First-principles data

NiPt3Al8 (#221) by r2SCAN+rVV10 => mean atomic volume 16.5 Å^3/atom
CsCl-type SrO by PBEsol => mean atomic volume 14.6 Å^3/atom; vs measured: SrO (Fm-3m): volume 17.01 Å³/atom (diffraction)
TiIrCoAl (#216) by r2SCAN => mean atomic volume 13.4 Å^3/atom
Ge2Sn5Si (Cmm2) by LDA => mean atomic volume 29.9 Å^3/atom
Ba2IrZnN (#123), +2% [110] uniaxial strain by HISS => mean atomic volume 25.5 Å^3/atom
ZnHOF (#160), space group Cm before optimization by SevenNet-0 (machine-learned potential) => mean atomic volume 10.6 Å^3/atom; vs measured: ZnHOF (Pnma): volume 9.38 Å³/atom (diffraction)
NaSrInF6 (#149) by MS-PBEl => mean atomic volume 16.8 Å^3/atom
Ba2SrP2O6 (#12) by r2SCAN => mean atomic volume 15.8 Å^3/atom
Mg3ZnO4 (#25), biaxial ε_∥ = +3%, (001) plane by PBEsol => mean atomic volume 11.4 Å^3/atom
Cd2HgZnSe4 (#8), biaxial ε_∥ = -1.6%, (001) plane by Stillinger-Weber (force field) => mean atomic volume 26.0 Å^3/atom
W7Ir (#200) by LAK => mean atomic volume 16.3 Å^3/atom
MgTiIrGa (F-43m), +2% uniaxial strain along [111] by HSE06 => mean atomic volume 15.0 Å^3/atom